First-principles data

| compound | space group | method | remark | formation energy [eV per atom] | experiment |
|---|---|---|---|---|---|
| Cr3SnO8 | C2/m | r²SCAN | doubtful: it includes the strain energy of another functional's geometry | -2.04 | - |
| B2AlP3 | P3m1 | PBEsol | - | -0.24 | - |
| GeSi13 | R3m | PET-OMat-S (machine-learned potential) | - | 0.00 | - |
| Ca2CoMoO6 | I4/m | PBE+U | - | -2.50 | - |
| Cs2Ca2Cl5Br | Cmmm | RPBE | doubtful: it includes the strain energy of another functional's geometry | -2.18 | - |
| WFe2Al | I4/mmm | PBE | - | -0.22 | - |
| ordered MgS0.5Se0.5 | P3m1 | TPSS | - | -1.42 | - |
| ordered Cd0.25Zn0.75Te | P3m1 | MACE-MPA-0 (machine-learned potential) | - | -0.48 | - |
| AlBNSb | P-6m2 | LDA | - | 0.25 | - |
| ordered Sn1.5Ge0.5C | P3m1 | LDA | - | 0.76 | - |
| CaMg2PBi | P3m1 | PBEsol | - | -0.71 | - |
| ordered Hf0.5Zr0.5 | R-3m | PBEsol | - | 0.06 | - |
| PbTiCSn | Pmm2 | PBE+D3(BJ) | - | 0.41 | - |
| KNaH4N2 | Pm | PET-OMat-S (machine-learned potential) | - | -0.38 | - |
| Be3ZnO4 | Pm | PBE | doubtful: it includes the strain energy of another functional's geometry | -2.27 | - |
| CdCl2-type MnCl2 | - | rev-vdW-DF2 | not the ground state | -1.17 | formation enthalpy -481.4 kJ/mol (298 K, quoted from the National Bureau of Standards tables) |
| Hf3Cu4Ge2 | P-62m | LDA | - | -0.50 | - |
| Ta4SnSe10 | R3m | PBE+D3(BJ) | - | -0.64 | - |
| Cd2Hg6SeSTe6 | R3m | LDA | doubtful: it includes the strain energy of another functional's geometry | -0.21 | - |
| ZnZrO3 | R3c | MACE-MPA-0+D3(BJ) (machine-learned potential) | - | -2.70 | - |
| Sr3CaPtO6 | R-3c | MS2 | doubtful: it includes the strain energy of another functional's geometry | -2.38 | - |
| TaNbC2 | Fd-3m | PBE | - | -0.65 | - |
| CdPb2Se2Te | Imm2 | PBEsol | - | -0.43 | - |
| Mn3Co3Ga2N2 | Pmmm | PBE | doubtful: it includes the strain energy of another functional's geometry | -0.22 | - |
| CuSbF4 | Cmmm | LDA | - | -1.76 | - |
| TaWN2 | P-6m2 | LDA | doubtful: it includes the strain energy of another functional's geometry | -1.06 | - |
| eta-W3Fe3C | - | PBE | - | -0.03 | - |
| SrHgBi | P63/mmc | LAK | doubtful: it includes the strain energy of another functional's geometry | -0.38 | - |
| Y3Sc2InP6 | P3m1 | PET-OMAD-S (machine-learned potential) | - | -1.31 | - |
| PbSnPAs | R3m | PET-MAD-S 1.6+D3(BJ) (machine-learned potential) | - | -0.02 | - |
| BiSbSe3 | C2/m | PBE+D3(BJ) | - | -0.33 | - |
| Si2CGe | Pmm2 | PET-OMAD-S (machine-learned potential) | - | 0.34 | - |